Simulation summary

With PBE, we obtain for MgSc2S4 thiospinel a mean atomic volume of 21.8 Å³/atom. As measured, it has a volume of 21.43 Å³/atom (diffraction).
Calculations on trigonal In2GaAlN4 (space group P3m1, No. 156) (P3m1 order with 30% unlike pairs) with MACE-MPA-0+D3(BJ) (machine-learned potential) yield a mean atomic volume of 13.2 Å³/atom.
Calculations on cubic Ca2SnPbO6 (space group Fm-3m, No. 225) with r2SCAN yield a mean atomic volume of 13.9 Å³/atom.
With PBE, we obtain for rhombohedral ScBN2 (space group R3m, No. 160) a mean atomic volume of 10.1 Å³/atom.
With SevenNet-0 (machine-learned potential), we obtain for tetragonal LiBPbO4 (space group I-4, No. 82) a mean atomic volume of 12.3 Å³/atom.
With MACE-MPA-0 (machine-learned potential), we obtain for Co2Pt2GaGe (space group P-6m2) a mean atomic volume of 13.9 Å³/atom.
Calculations on cubic Pt (space group Fm-3m, No. 225) with PBEsol yield a mean atomic volume of 15.0 Å³/atom. Experiment gives Pt (Fm-3m) a volume of 15.08 Å³/atom (diffraction).
Calculations on rhombohedral MgGeN2 (space group R3m, No. 160) with r2SCAN yield a mean atomic volume of 11.9 Å³/atom.
With r2SCAN, we obtain for orthorhombic ordered Ta0.5Nb0.5P (space group Imm2, No. 44) (+3% biaxial strain in the (001) plane) a mean atomic volume of 16.5 Å³/atom.
With PBEsol, we obtain for monoclinic AuAgPb3 (space group C2, No. 5) a mean atomic volume of 25.1 Å³/atom.
With PBE+D3(BJ), we obtain for wurtzite InN a mean atomic volume of 15.8 Å³/atom. When it is measured, the volume is 15.39 Å³/atom (diffraction).
Calculations on rhombohedral GaP (space group R-3m, No. 166) (-1.5% biaxial strain in the (0001) plane) with MACE-MPA-0 (machine-learned potential) yield a mean atomic volume of 20.2 Å³/atom. When unstrained GaP (F-43m) is measured, the volume is 20.24 Å³/atom (diffraction).
Calculations on Fe3Ni2 (space group C2/m) with PBEsol yield a mean atomic volume of 10.9 Å³/atom.
Calculations on CaPtBi (space group P-6m2) (at 2 GPa) with r2SCAN yield a mean atomic volume of 23.7 Å³/atom.
Calculations on zinc-blende AlP (space group F-43m, No. 216) with PBEsol+D3(BJ) yield a mean atomic volume of 20.0 Å³/atom.
Calculations on trigonal AlBNSb (space group P3m1, No. 156) with LDA yield a mean atomic volume of 15.2 Å³/atom.